Computed values

formula; symmetry; system; theory; remark; result; expt.
Li2CaSiO4 (lithium calcium orthosilicate); P3121; -; revTPSS; doubtful: it includes the strain energy of another functional's geometry; formation energy -2.73 eV per atom; -
Ga2 In1 Sb3; R3; -; DFT-PBE; -; computed E_gap 0.00 eV; -
Co4 Ni1 Si10; R-3m; +2.4% biaxial strain in the (10-10) plane, other dimensions held; DFT (LDA); -; "avg. NN distance rNN 2.301 Å; smallest first-neighbour distance of silicon 2.287 Å; largest Si–ligand distance in the first coordination shell 2.695 Å"; -
Na1 O1 Tl1; P63mc; +1% biaxial strain in the (0001) plane; DFT-PBEsol; -; "hole effective mass (harmonic mean over directions) 1.590 mₑ; strain energy 0.866 meV/atom; average in-plane stress (tensile positive) 0.866 GPa"; -
alpha-quartz silicon(IV) oxide; -; -; PBE+D3; -; cell volume per atom 12.3 Å3/atom; volume = 12.56 Å³/atom (diffraction)
In1 Lu1 O3; I4/mcm; -; MACE-MPA-0 (machine-learned potential); -; formation energy -2.35 eV per atom; -
Cl1 Sb1 Sn2; P-6m2; -; DFT (LDA); -; B0 45 GPa; -
C1 Si3; P3m1; -; DFT (LDA); -; cell volume per atom 14.3 Å3/atom; -
Ag1 Cu2 Sn1; F-43m; -; PET-OMat-S (machine-learned potential); -; "single-crystal elastic constant C11 81.92 GPa; single-crystal elastic constant C12 100.6 GPa; single-crystal elastic constant C44 22.18 GPa"; -
InAl3PSbAs2; Amm2; on the lattice of GaAl3PSbAs2; DFT-PBE; -; computed minimum direct band gap 0.175 eV; -
In2Al2As2SbP; P1; P1 order with 67% unlike pairs; LAK; doubtful: it includes the strain energy of another functional's geometry; ΔE relative to the Pm configuration -7.937 meV/atom; -
Fe1 Ga1 Mn1; P63/mmc; -; DFT-PBE; -; computed E_gap 0.00 eV; -
Ge7Si3; R3m; -; GFN1-xTB (tight binding); -; minimum optical phonon frequency ω_min at the Γ point (imaginary modes negative) 42.70 cm⁻¹; -
KHF2 (potassium acid fluoride); I4/mcm; +1.5% uniaxial strain along [100], other dimensions held; DFT (LDA); -; electron band mass 0.55 mₑ; -
Co2 Ge4 Ni1 Pd1; Pm; -1% uniaxial strain along [010]; PET-OMat-S (machine-learned potential); -; cell volume per atom 14.2 Å3/atom; -
Al1 In1 O3; C2/m; -; DFT-PBEsol; -; electron band mass 0.25 mₑ; -